DFT (PBEsol) predicts that Ge<sub>3</sub>Si (R3m, #160) (ε<sub>biax</sub> = -3% in the (10-10) plane) (remark: without LO-TO splitting) has a highest zone-center phonon of 419 cm⁻¹. MACE-MPA-0 (machine-learned potential) gives hexagonal molybdenum phosphide (uniaxial [11-20] strain of -3%) (remark: without LO-TO splitting) a highest zone-center phonon of 232 cm⁻¹. Measurements on unstrained MoP (P-6m2) find a highest zone-centre phonon of 409 cm⁻¹ (single crystal, Raman at room temperature). DFT (PBE) gives YbO (Fm-3m) (remark: without LO-TO splitting) a highest zone-center phonon of 240 cm⁻¹. PET-MAD-S 1.6+D3(BJ) (machine-learned potential) gives SnSSe (P-3m1, #164) (ε<sub>biax</sub> = +1% in the (0001) plane) (remark: without LO-TO splitting) a highest zone-center phonon of 332 cm⁻¹. DFT-LDA gives PbSnCSe (P3m1, #156) (remark: without LO-TO splitting) a highest zone-center phonon of 643 cm⁻¹. DFT (PBEsol) predicts that TiRuIrAl (P4mm) (+3.6% biaxial strain in the (110) plane) (remark: without LO-TO splitting) has a highest zone-center phonon of 373 cm⁻¹. r2SCAN meta-GGA gives Li<sub>2</sub>MgBi (P4/mmm, #123) (remark: without LO-TO splitting) a highest zone-center phonon of 324 cm⁻¹. PET-MAD-S 1.6 (machine-learned potential) predicts that Hf4TiC2N3 (R3m) (remark: without LO-TO splitting) has a highest zone-center phonon of 661 cm⁻¹. DFT (PBEsol) predicts that YAlSe<sub>3</sub> (Pm-3m, #221) (under 2.5 GPa) (remark: without LO-TO splitting) has a highest zone-center phonon of 375 cm⁻¹. DFT (PBE) gives MgIn (P-6m2) (remark: without LO-TO splitting) a highest zone-center phonon of 217 cm⁻¹. PET-MAD-S 1.6 (machine-learned potential) gives GaIn<sub>5</sub>N<sub>6</sub> (Amm2, #38) (remark: without LO-TO splitting) a highest zone-center phonon of 651 cm⁻¹. DFT (PBE) gives TiN (titanium mononitride) (Fm-3m, #225) (lattice parameters set to HfN values) (remark: without LO-TO splitting) a highest zone-center phonon of 283 cm⁻¹. DFT (PBEsol) predicts that PbSrF<sub>4</sub> (R-3m, #166) (lattice parameters set to BaSrF<sub>4</sub> values) (remark: without LO-TO splitting) has a highest zone-center phonon of 280 cm⁻¹. MACE-MPA-0 (machine-learned potential) gives a 2D sheet of CaI<sub>2</sub> (calcium iodide) (remark: without LO-TO splitting) a highest zone-center phonon of 210 cm⁻¹. DFT (PBEsol) gives tetragonal LaC2 (I4/mmm) (remark: without LO-TO splitting) a highest zone-center phonon of 1657 cm⁻¹. DFT (PBEsol) predicts that Co<sub>2</sub>ZrV<sub>2</sub> (I4/mmm, #139) (remark: without LO-TO splitting) has a highest zone-center phonon of 316 cm⁻¹.